First-principles data

Q: What does PBEsol, at 300 K with vibrations give for zincblende magnesium sulfide?
A: The vibrationally corrected PBEsol equilibrium volume at 300 K is 22.75 Å³ per atom.
In the lab, MgS (Fm-3m) shows a volume of 17.61 Å³/atom (diffraction).

Task: estimate the PBEsol, at 300 K with vibrations result for Gd3B2N3 [No. 65].
Answer: vibrationally corrected PBEsol equilibrium volume at 300 K 12.80 Å³ per atom

Task: estimate the PBEsol, at 300 K with vibrations result for ZnSe (zinc selenide).
Answer: vibrationally corrected PBEsol equilibrium volume at 300 K 22.53 Å³ per atom
When ZnSe (F-43m) is measured, the volume is 22.76 Å³/atom (diffraction).

Q: What does PBEsol, at 300 K with vibrations give for NdRu2Si2 [I4/mmm]?
A: The vibrationally corrected PBEsol equilibrium volume at 300 K is 17.04 Å³ per atom.
Measurements on it find a volume of 17.12 Å³/atom (diffraction).

Q: What does PBEsol, at 300 K with vibrations give for TiTcRuSb [P4/nmm]?
A: The vibrationally corrected PBEsol equilibrium volume at 300 K is 15.28 Å³ per atom.

Q: What does PBEsol, at 300 K with vibrations give for Y5S4 [No. 166]?
A: The vibrationally corrected PBEsol equilibrium volume at 300 K is 22.19 Å³ per atom.

Q: What does PBEsol, at 300 K with vibrations give for BaSmCu2O5 [P4/mmm]?
A: The vibrationally corrected PBEsol equilibrium volume at 300 K is 12.59 Å³ per atom.

Task: estimate the PBEsol, at 300 K with vibrations result for BaHfN2 [P4/nmm].
Answer: vibrationally corrected PBEsol equilibrium volume at 300 K 17.67 Å³ per atom

Q: What does PBEsol, at 300 K with vibrations give for Sc3B2N3 [Cmmm]?
A: The vibrationally corrected PBEsol equilibrium volume at 300 K is 10.12 Å³ per atom.

Task: estimate the PBEsol, at 300 K with vibrations result for LiHgCd2 [No. 63].
Answer: vibrationally corrected PBEsol equilibrium volume at 300 K 19.65 Å³ per atom

Task: estimate the PBEsol, at 300 K with vibrations result for Pr2MgAu5Hg2 [No. 166].
Answer: vibrationally corrected PBEsol equilibrium volume at 300 K 21.93 Å³ per atom

Task: estimate the PBEsol, at 300 K with vibrations result for GdCo4B4 [P42/nmc].
Answer: vibrationally corrected PBEsol equilibrium volume at 300 K 9.59 Å³ per atom